Simulation summary

| Compound | Symmetry | Case | experiment | Method | Result |
|---|---|---|---|---|---|
| rhombohedral Al2PAs | R-3m, No. 166 | on the lattice of Ga2PAs | - | sX-LDA | calculated minimum direct band gap 0.881 eV |
| HfZrSeO5 | Pm | - | - | r²SCAN50 | calculated minimum direct band gap 4.595 eV |
| tetragonal Bi2OSe2 | P4/nmm, No. 129 | at 2 GPa | - | r²SCAN+D3(BJ) | calculated minimum direct band gap 0.932 eV |
| LiTaO2 | P63/mmc | - | - | r²SCAN0 | calculated minimum direct band gap 3.565 eV |
| Sr2CaMgCl8 | Cmmm | +2% biaxial strain in the (100) plane, other dimensions held | - | HSE06 | calculated minimum direct band gap 6.093 eV; energy difference ΔE with respect to the unstrained lattice 4.904 meV per atom; mean biaxial stress (tension positive) 1.429 GPa |
| monoclinic C2H8N2 | P21/c, No. 14 | at 3 GPa | - | TASK | calculated minimum direct band gap 6.529 eV |
| triclinic C14H14Br2N2OZn | P-1, No. 2 | - | - | GW (G₀W₀@PBEsol) | calculated minimum direct band gap 3.848 eV |
| tetragonal In3Ru | P42/mnm, No. 136 | -2.4% uniaxial strain along [100] | - | HSE06 | calculated minimum direct band gap 1.105 eV; energy difference ΔE with respect to the unstrained lattice 5.639 meV per atom; stress along the uniaxial loading direction (positive for tension) -3.168 GPa |
| titanite-type CaGe2O5 | C2/c, No. 15 | +5.4% shear strain between [100] and [010] | - | HSE06 | calculated minimum direct band gap 4.636 eV; energy difference ΔE with respect to the unstrained lattice 6.373 meV per atom; stress in shear 3.313 GPa |
| Nb2SnO6 | C2/c | - | - | GW (G₀W₀@HSE06) | calculated minimum direct band gap 3.481 eV |
| Cs2BaPb2Te4 | C2/m | - | - | HSE06 | calculated minimum direct band gap 1.423 eV |
| monoclinic Al8PAs3Sb4 | C2, No. 5 | -1.5% uniaxial strain along [010] | - | r²SCAN | calculated minimum direct band gap 1.388 eV |
| CH3N3O2Se | P-1 | at 2 GPa | - | DSH | calculated minimum direct band gap 7.014 eV |
| trigonal PtSn2S3Se3 | P3m1, No. 156 | at 3 GPa | - | TASK | calculated minimum direct band gap 1.657 eV |
| orthorhombic indium(I) bromide | Cmcm, No. 63 | -1.5% biaxial strain in the (010) plane | unstrained InBr (Cmcm): smallest direct gap = 2.33 eV (2 K, polarised reflection) | HSEsol | calculated minimum direct band gap 1.379 eV |
| monoclinic C22H12S2 | P21, No. 4 | - | - | rMS-RPBEl | calculated minimum direct band gap 1.663 eV |
| tetragonal SnRaLiNaSe4 | I-4, No. 82 | -0.8% biaxial strain in the (001) plane | - | DD-r²SCANH | calculated minimum direct band gap 3.541 eV; median optical excitation energy 7.035 eV |
| rhombohedral PdCa4S6 | R-3c, No. 167 | - | - | HSE06@PBE | calculated minimum direct band gap 1.333 eV |
| orthorhombic ZnSr2PSb | Cmc21, No. 36 | at 4 GPa | - | HSE12 | calculated minimum direct band gap 1.081 eV; median optical excitation energy 4.132 eV |
| NaCl-type cadmium sulphide | - | at 7.5 GPa | CdS (P63mc) at ambient pressure: band gap = 2.42 eV | r²SCANh | calculated minimum direct band gap 3.547 eV |
| cubic krypton | Fm-3m, No. 225 | - | Kr (solid, Fm-3m): band gap = 11.6 eV (single crystal) | MS0 | calculated minimum direct band gap 8.109 eV |
| monoclinic Zn8Te3Se5 | Cm, No. 8 | - | - | HSE06 | calculated minimum direct band gap 1.832 eV |
| tetragonal Be4CsAs3 | P4/mmm, No. 123 | - | - | PBEsol+D3 | calculated minimum direct band gap 0.595 eV |
| rutile magnesium fluoride | P42/mnm, No. 136 | - | band gap = 12.0 eV | HSE06 | calculated minimum direct band gap 9.471 eV |